1. LiGe2P3 [Imm2]: GGA-PBEsol (remark: doubtful: it relaxed to a cell whose proportions differ from the given one's by over 8%) volume 20.1 Å^3/atom
2. KNaBeGeF6 [R3]: PET-MAD-S 1.6+D3(BJ) (machine-learned potential) volume 15.8 Å^3/atom
3. 1T-NbS2 [P-3m1]: r²SCAN+rVV10 volume 19.4 Å^3/atom
4. Sc2HfPd [P4/mmm]: HSE06 hybrid DFT volume 20.7 Å^3/atom
5. AgMnF3 (silver manganese fluoride) [Pm-3m]: r2SCAN meta-GGA (remark: doubtful) volume 13.7 Å^3/atom
6. intermetallic TaW4Cr4 [I4/mmm], 3 GPa: PET-MAD-S 1.6 (machine-learned potential) volume 14.0 Å^3/atom
7. ordered Ag2In0.5Ga0.5 [Cmcm], (100) biaxial strain, ε = -1%: PET-OMAD-S (machine-learned potential) volume 17.3 Å^3/atom
8. BeCu2SiSe4 [Fmm2]: BEEF-vdW volume 20.6 Å^3/atom
9. intermetallic MoPd2Cu [I4/mmm]: MACE-MPA-0 (machine-learned potential) volume 14.5 Å^3/atom
10. ZnSc2O (zinc scandium oxide) [R-3m]: HSE12 volume 15.3 Å^3/atom
11. FeCo2InN [P4/mmm]: AM05 volume 10.9 Å^3/atom
12. intermetallic RhGa2Al6 [P-62m]: r2SCAN meta-GGA volume 16.2 Å^3/atom
13. Y2WMoSi2C [Cm], uniaxial strain ε = -1% along [001]: SOGGA11 volume 17.9 Å^3/atom
14. TaGe2 [Fddd]: r2SCAN meta-GGA volume 18.1 Å^3/atom; vs lab value: TaGe2 (P6222): volume 15.79 Å³/atom (diffraction)
15. intermetallic NbIr3 [Pm-3m]: r2SCAN meta-GGA volume 14.8 Å^3/atom; vs lab value: volume 14.75 Å³/atom (diffraction)
16. WSe2 (tungsten selenide) [P-6m2], 8 GPa: rev-vdW-DF2 volume 19.9 Å^3/atom; vs lab value: WSe2 (P63/mmc) at ambient pressure: volume 20.15 Å³/atom (diffraction)